DFT results

r2SCAN predicts that the cobalt nickel platinum silicide CoNiPtSi6 [Imm2] has a mean density of states in a window of roughly ±0.4 eV centred on E_F of 0.150 states/eV per atom.

r2SCAN predicts that a (11-20) slab of scandium thallium sulfide ScTlS2 [P6_3/mmc] (film thickness 7.5 Å) has an avg. NN distance r_NN of 2.611 Å, a film thickness (nucleus to nucleus) of 6.411 Å and a minimum atomic pair distance r_min of 2.418 Å.

Experimentally, CdS (P63mc) has a band gap of 2.53 eV (hexagonal). HSE06 predicts that wurtzite CdS [P6_3mc] has a theoretical smallest valence-to-conduction band gap at the same k-point of 2.147 eV.

PBE predicts that Ga4Ta2ScYAs4 [C222] has a V/N of 18 Å^3/atom.

PET-OMat-S (machine-learned potential) predicts that the tungsten tin sulfide WSnS4 [Pmma] (remark: doubtful: it includes the strain energy of another functional's geometry) has a heat of formation of -0.2 eV/atom.

PBE gives a tungsten dopant on an antimony site (WSb) in TaSbO5 [Amm2] (1/4 substitution) (remark: doubtful) a ΔE_sub of -3.2 eV.

LDA gives the (11-20) surface of ZnHg2S2Se [P3m1] (8.3 Å film) a valence band maximum below the vacuum level of 6.0 eV.

PET-OMat-S (machine-learned potential) gives FeSrCO2 [P4/mmm] a bulk modulus B of 111 GPa.

In the lab, bulk AgF2 (alpha-AgF2, Pbca) shows a band gap of 2.2 eV (ceramic, spectroscopic ellipsometry). r2SCAN gives a sheet of α-AgF2 [Pbca] (2 layers) a theoretical bandgap of 0.0 eV.

PBEsol gives the Li-Zn compound LiZn3 [P6_3/mmc] a heat of formation of -0.2 eV/atom.

PBE gives NiCo2Ti3SiGe2 [Pm] a theoretical bandgap of 0.0 eV.

In experiments on the (001) surface of Au (Fm-3m), the work function is 5.47 eV (fcc, single crystal, (001) face). PBEsol predicts that a (0 0 1) slab of Au [Fm-3m] (film thickness 10.2 Å) has a WF of 5.2 eV.